Sn4C3Ge [I-42m] was studied in DFT (PBEsol), where its shear modulus (Hill average) equals 64.02 GPa, its Young's modulus (Hill average) equals 159.2 GPa, its elastic constant C11 equals 164.9 GPa, its elastic constant C12 equals 72.60 GPa, its elastic constant C13 equals 75.35 GPa and its elastic constant C33 equals 154.7 GPa.
Within r2SCAN meta-GGA, cadmium silicon phosphide [I-42d] ((100) biaxial strain, ε = -1%) is found to have an energy relative to the unstrained cell of 1.665 meV/atom and a mean in-plane stress, positive in tension of -1.265 GPa.
Within r2SCAN meta-GGA, NiCu2Al3 [P-3m1] is found to have a formation energy of -0.4 eV per atom.
Within MACE-MPA-0 (machine-learned potential), GaInAu2Hf2 [P-4m2] is found to have a volume of 22 Å³ per atom.
Within TM, orthorhombic copper germanium selenide is found to have a calculated band gap of 0.0 eV. As measured, Cu2GeSe3 (Imm2) has a band gap of 0.78 eV.
Ta2Pd [I4/mcm] (on the lattice of Ta2Ni) was studied in HSE12, where its calculated band gap equals 0.0 eV.
fluorite-type In2Pt was studied in WC, where its volume equals 22 Å³ per atom. Experiment gives it a volume of 21.48 Å³/atom (diffraction).
Al2Co [I4/mmm] was studied in DFT (PBEsol), where its volume equals 13 Å³ per atom.